Calculated properties

Task: estimate the BEEF-vdW result for Nb4VRh5 (P4/mmm) (+1.5% biaxial strain in the (001) plane).
Answer: computed band gap 0.00 eV

Q: What does r²SCAN give for CdSiP2 (I-42d) (-2.4% [110] uniaxial strain)?
A: The electron effective mass m* is 0.33 m₀.

Q: What does GGA-PBEsol give for LaHfSbO6 (P312)?
A: The bulk modulus B0 is 138 GPa.

Q: What does r²SCAN+D3(BJ) give for C4H6N6O3 (C2/c)?
A: The computed band gap is 2.44 eV.

Q: What does r²SCAN give for RuCo2Ni (Cm) (at 16 GPa)?
A: The magnetic moment per atom is 1.13 μB/atom.

When HfSiO4 (zircon-type tetragonal, I41/amd) is measured, a = 6.572, c = 5.963 Å (earlier structure determination). When unstrained HfSiO4 (hafnon, zircon type, I41/amd) is measured, the density is 6.976 g/cm³ (from X-ray cell).
Q: What does r²SCAN give for hafnon (HfSiO4) (-1.5% [110] uniaxial strain)?
A: The a-axis lattice constant is 6.537 Å, the length of lattice vector c is 5.977 Å, the density is 7.039 g/cm3, the mean NN distance is 1.702 Å, the smallest first-neighbour distance of hafnium is 2.098 Å and the longest Hf bond length in the first coordination shell is 2.261 Å.

Task: estimate the r²SCAN result for Mo4CrMn3 (P4/mmm) (remark: doubtful).
Answer: electronic density of states near the Fermi level (within about 0.2 eV) 0.848 states/eV per atom, spin polarization near the Fermi level 39.94 % and largest local spin magnetic moment μ_spin 2.765 Bohr magnetons

Task: estimate the r²SCAN+D3(BJ) result for C8H4I2O2 (C2/c).
Answer: computed band gap 3.58 eV

Q: What does r²SCAN+rVV10 give for W5TiNi2 (P-4m2)?
A: The formation enthalpy is 0.10 eV/atom.

Task: estimate the GGA-PBEsol result for In3GaAsSb3 (R3m) (-0.8% biaxial strain in the (10-10) plane).
Answer: ΔE vs. the undeformed cell 1.114 meV atom⁻¹ and average in-plane stress (σxx + σyy)/2 (tensile > 0) -0.699 GPa

Q: What does SOGGA give for n-decane (C10H22) (remark: doubtful: it includes the strain energy of another functional's geometry)?
A: The formation enthalpy is -0.20 eV/atom.

Task: estimate the GGA-PBEsol result for Fe5Ge (P-3m1) (-1% biaxial strain in the (11-20) plane).
Answer: magnetic moment per atom 1.63 μB/atom

Task: estimate the r²SCAN result for Sn3SeTe2 (I4/mmm) (+0.5% [001] uniaxial strain).
Answer: ΔE vs. the undeformed cell 0.278 meV atom⁻¹ and σ (uniaxial, tension positive) 0.608 GPa

Task: estimate the TPSS result for Mn5Pt (P-62m) (remark: doubtful: it includes the strain energy of another functional's geometry).
Answer: formation enthalpy -0.03 eV/atom

Q: What does PBE0 give for ZnSb2Te (R3m)?
A: The computed band gap is 0.70 eV.

Task: estimate the PBEsol+DMFT result for ZrVMo2N4 (P3m1).
Answer: long-time d-shell moment in the paramagnet (maximum over sites) 0.448 Bohr magnetons, maximum short-time (τ = 0) d-shell moment 1.772 Bohr magnetons and effective mass enhancement 1.381